Calculated properties

formula  space group  case  method  average volume per atom [Å^3/atom]  lab value
KLiTe  P4/nmm  +3% biaxial strain in the (001) plane  LDA  28  unstrained KLiTe (P4/nmm): volume = 30.12 Å³/atom (diffraction)
CoCuNb2  P4/mmm  -2% [110] uniaxial strain  MACE-MPA-0 (machine-learned potential)  15  -